Within r²SCAN+D3(BJ)-ATM, vanadium aluminium carbide [No. 160] is found to have a ΔE$_{f}$ of -0.60 eV per atom. Experimentally, V2AlC (P63/mmc) has a formation enthalpy of -188.3 kJ/mol (298 K, from measured equilibrium temperature).
The (001) facet of BaY$_{3}$Ru [No. 51] (6.6 Å film) was studied in HSE06, where its work function φ equals 2.63 eV.
Within PBEsol, $\mathrm{Cu_{Mn}}$ (12-fold site) in Mn$_{23}$C$_{6}$ [No. 225] (1 in 23) (remark: doubtful) is found to have a substitution energy E$_{sub}$ of -0.08 eV.
Co2Pt4AuCu [P4mm] was studied in PBEsol, where its bulk modulus B equals 237 GPa.
$\mathrm{V_{Bi}}$[0] (5-fold site) in BiAt [No. 12] (24-atom cell) was studied in r²SCAN+D3(BJ), where its mean outward relaxation of the nearest neighbours around the defect equals -0.004 Å and its maximum change in position of a host atom equals 0.489 Å.
Within r²SCAN, a neutral Si interstitial in KAlSiO4 [I-4] (28-atom cell) is found to have a total spin moment per cell of 2 μB and a largest local magnetic moment (spin contribution) of 0.551 μB.
The (10-10) surface of ScAuSn [P63mc] (3.9 Å film) was studied in HSEsol, where its work function φ equals 4.41 eV.
Within r²SCAN, the (110) facet of Ti$_{4}$RuAg [No. 123] (6.4 Å film) is found to have an average nearest-neighbor distance of 2.660 Å, a separation of the film's two opposite outermost atomic planes of 4.269 Å and a min. internuclear distance of 2.562 Å.
Within r²SCAN+SOC, $\mathrm{Si_{Ga}}$ in Mg$_{3}$GaSn$_{4}$ [No. 47] (1 in 4) is found to have a N(E) within ~0.4 eV of E$_{F}$ of 0.410 states/eV per atom.
Within HSE06, $\mathrm{Sn_{As}}$ in chalcopyrite zinc germanium diarsenide [No. 122] (1 in 16) is found to have a calculated maximum gap around the Fermi energy of 0.430 eV and a calculated HOMO-LUMO energy gap ΔE$_{HL}$ of 0.000 eV. As measured, undoped ZnGeAs2 (chalcopyrite, I-42d) has a band gap of 1.15 eV (300 K).
$\mathrm{V_{N}}$[0] in a sheet of UNI (24-atom cell, from the pure elements) was studied in r²SCAN, where its E$_{form}$ equals 3.37 eV.
The (11$\bar{2}$0) facet of SrPuO$_{4}$ [No. 166] (7.8 Å film) was studied in r²SCAN, where its electron affinity equals 4.10 eV.
$\mathrm{Lu_{Y}}$ (16-fold site) in Y$_{3}$Zn$_{2}$Al$_{7}$ [No. 12] (1 in 9) was studied in HSE06, where its N(E) within ~0.4 eV of E$_{F}$ equals 0.292 states/eV per atom.
Within r²SCAN+D3(BJ)-ATM, Rh$_{2}$Sb [No. 62] is found to have a ΔE$_{f}$ of -0.40 eV per atom.
Nb$_{4}$GeC$_{2}$Sb [No. 187] was studied in r²SCAN, where its lattice constant a equals 3.320 Å and its length of lattice vector c equals 12.70 Å.
A neutral Ba vacancy in Ba2ZnO2Cl2 [C2/m] (28-atom cell, from the pure elements) was studied in r²SCAN+rVV10, where its E$_{form}$ equals 9.75 eV.
Within PBEsol, Sn substituting for Sb (site 2 of 2) in Ga2PSb [P3m1] (1 in 8) (remark: doubtful) is found to have a substitution energy E$_{sub}$ of 0.42 eV.
RbClF [No. 139] was studied in SevenNet-l3i5 (machine-learned potential), where its ΔE$_{f}$ equals -1.85 eV per atom.
Tl$_{5}$In$_{3}$Te$_{4}$ [No. 156] was studied in mBEEF (remark: doubtful: it includes the strain energy of another functional's geometry), where its ΔE$_{f}$ equals -0.27 eV per atom.
The (110) surface of MgZrN2 [I41/amd] (11.0 Å film) was studied in HSE06, where its E$_{surf}$ equals 2.77 J m-2.
Si substituting for As in AsOF [Cc] (1 in 12) was studied in r²SCAN, where its total spin moment per cell equals 1 μB.
The (11$\bar{2}$0) facet of ScTaN$_{2}$ [No. 194] (4.6 Å film) was studied in PBEsol, where its N(E) within ~0.2 eV of E$_{F}$ equals 0.563 states/eV per atom.
Within MS0, $\mathrm{Pt_{Zn}}$ in cubic zinc monosulfide (1 in 16) is found to have a calculated maximum gap around the Fermi energy of 1.399 eV and a calculated HOMO-LUMO energy gap ΔE$_{HL}$ of 0.000 eV. As measured, undoped ZnS (sphalerite, F-43m) has a band gap of 3.54 eV (298 K).
Within r²SCAN, the (001) facet of Pt$_{8}$PdAl$_{2}$ [No. 12] (11.9 Å film) is found to have an E$_{surf}$ of 1.94 J m-2.